{"formula": "Hf₂SnSe₆", "sg": "#164", "xc": "rVV10", "lowest optical phonon at the zone centre (negative if imaginary) [cm⁻¹]": 17.53}
{"formula": "RbAu₃Te₂", "sg": "#164", "xc": "WC", "remark": "doubtful: it relaxed to a cell whose proportions differ from the given one's by over 8%", "elastic Debye temperature [K]": 116.5}
{"formula": "ZrCo₂P₂", "sg": "#164", "case": "uniaxial strain ε = +3% along [112̄0]", "xc": "GGA-PBEsol", "lowest optical phonon at the zone centre (negative if imaginary) [cm⁻¹]": 162.7}
{"formula": "IrPb", "sg": "#194", "measured": "volume 19.21 Å³/atom (diffraction)", "xc": "HISS", "volume [Å³/atom]": 20.4}
{"formula": "zircon-type BVO", "case": "biaxially strained by +0.8% in the (001) plane", "measured": "unstrained BiVO4 (I41/amd): highest zone-centre phonon 858 cm⁻¹ (Raman)", "xc": "GGA-PBEsol", "remark": "without LO-TO splitting", "highest zone-center phonon frequency [cm-1]": 855}
{"formula": "Ca₂CdO₃", "sg": "#164", "xc": "WC", "theoretical smallest direct gap [eV]": 2.598}
{"formula": "RbInO₂", "sg": "#160", "xc": "HSEsol", "theoretical smallest direct gap [eV]": 3.869}
{"formula": "Na₃Ag₃Sb₂", "sg": "#166", "case": "uniaxial strain ∥ [0001]: +2%, transverse dimensions constant", "xc": "MACE-MPA-0 (machine-learned potential)", "lowest optical phonon at the zone centre (negative if imaginary) [cm⁻¹]": 44.16}
{"formula": "MoW₃S₁₂", "sg": "#75", "xc": "rVV10", "bulk modulus [GPa]": 36}
{"formula": "AlBiO3", "sg": "C2/m", "measured": "AlBiO3 (perovskite, R3c): density 8.201 g/cm³ (from unit-cell volume)", "xc": "r²SCAN", "density [g/cm³]": 7.746, "mean distance to the nearest neighbour [Å]": 1.935, "lattice constant a [Å]": 9.666, "lattice constant b [Å]": 3.876, "lattice constant c [Å]": 6.581, "β of the conventional cell [°]": 99.08}
{"formula": "Na₂LiRhCl₆", "sg": "#146", "xc": "r²SCAN", "static dielectric constant": 5.5}
{"formula": "Ba₂AlTe₄", "sg": "#11", "xc": "LDA", "remark": "doubtful: it includes the strain energy of another functional's geometry", "formation energy [eV/atom]": -1.17}
{"formula": "chalcopyrite silver thiogallate", "sg": "#122", "case": "uniaxial strain ε = -0.75% along [001]", "measured": "unstrained AgGaS2 (I-42d): electronic permittivity 5.7 (optical reflectivity); unstrained AgGaS2 (chalcopyrite, I-42d): refractive index 2.4", "xc": "r²SCAN", "lowest optical phonon at the zone centre (negative if imaginary) [cm⁻¹]": 33.89, "mean electronic relative permittivity": 6.236, "long-wavelength refractive index (mean over directions)": 2.497}
{"formula": "NiAl₂", "sg": "#65", "xc": "HSE", "remark": "without LO-TO splitting", "highest zone-center phonon frequency [cm-1]": 404}
{"formula": "Cs2YScS4", "sg": "P-3m1", "xc": "PET-OMat-S (machine-learned potential)", "bulk modulus [GPa]": 43}
{"formula": "MoGeO₂", "sg": "#12", "case": "ε_biax = -3% in the (010) plane, all other strains zero", "xc": "r²SCAN", "theoretical band gap [eV]": 0.00}
{"formula": "NaBaZr2O6", "sg": "P4/mmm", "xc": "r2SCAN+SOC", "density of states within about 0.2 eV of the Fermi level [states/eV per atom]": 0.577}
{"formula": "CoAuCu", "sg": "P3m1", "case": "+3% biaxial strain in the (11-20) plane", "xc": "LDA", "density of states within about 0.2 eV of the Fermi level [states/eV per atom]": 1.075, "mean Fermi velocity [10⁵ m/s]": 3.073, "spin polarisation near the Fermi level [%]": -70.15, "largest spin moment on one atom [μB]": 1.676}
{"formula": "TaNb₂Mo", "sg": "#71", "xc": "HSE", "density of states within about 0.2 eV of the Fermi level [states/eV per atom]": 0.787, "mean Fermi velocity [10⁵ m/s]": 5.290}
{"formula": "hexagonal cadmium telluride", "measured": "CdTe (F-43m): volume 34.01 Å³/atom (diffraction)", "xc": "SevenNet-l3i5 (machine-learned potential)", "volume [Å³/atom]": 36.4}
{"formula": "α-germanium(IV) nitride", "case": "uniaxial strain ε = +1.2% along [112̄0]", "measured": "Ge3N4 (phase not stated): static permittivity 6.5 (film)", "xc": "r²SCAN", "static dielectric constant": 9.2}
{"formula": "K₂Al₂SeS₃", "sg": "#1", "xc": "r²SCAN", "highest zone-centre vibration of the computed cell [cm⁻¹]": 526.7, "energy of mixing from KAlS2 and KAlSe2 in the C2 structure [meV/atom]": -1.822}
{"formula": "YCoAl₂", "sg": "#63", "xc": "r²SCAN", "formation energy [eV/atom]": -0.51}
{"formula": "Be3HgZn2Te6", "sg": "P3m1", "xc": "GGA-PBEsol", "elastic constant C13 [GPa]": 28.15, "elastic constant C33 [GPa]": 118.9, "elastic constant C44 [GPa]": 22.32, "Poisson's ratio (Hill average)": 0.281, "longitudinal speed of sound in a polycrystal [km/s]": 3.818, "transverse speed of sound in a polycrystal [km/s]": 2.109}
{"formula": "ZrNbSiC", "sg": "P63mc", "xc": "MACE-MPA-0 (machine-learned potential)", "elastic constant C44 [GPa]": 121.3, "Poisson's ratio (Hill average)": 0.267, "longitudinal speed of sound in a polycrystal [km/s]": 6.718, "transverse speed of sound in a polycrystal [km/s]": 3.789, "elastic Debye temperature [K]": 508.8}
{"formula": "TiTa₂Ge₂Si₄", "sg": "#21", "xc": "r²SCAN", "density of states within about 0.2 eV of the Fermi level [states/eV per atom]": 0.234}
{"formula": "Nb₂CuCS₂", "sg": "#156", "case": "at 10 gigapascals", "xc": "r²SCAN", "remark": "without LO-TO splitting", "highest zone-center phonon frequency [cm-1]": 661}
{"formula": "W₆RhNi", "sg": "#200", "xc": "HSE", "volume [Å³/atom]": 14.9}
{"formula": "NaKPdC₂", "sg": "#156", "xc": "HSE", "lowest optical phonon at the zone centre (negative if imaginary) [cm⁻¹]": 63.24}
{"formula": "MgCd4Se5", "sg": "R3m", "case": "+2.4% biaxial strain in the (0001) plane", "xc": "LDA", "energy relative to the unstrained cell [meV/atom]": 8.719, "mean in-plane stress, positive in tension [GPa]": 2.096}
{"formula": "TiCo4Cu3", "sg": "I4/mmm", "xc": "GGA-PBEsol", "volume [Å³/atom]": 11.2}
{"formula": "In₂GaNSb₂", "sg": "#156", "case": "biaxially strained by +1.5% in the (112̄0) plane", "xc": "OFR2", "density of states within about 0.2 eV of the Fermi level [states/eV per atom]": 0.210}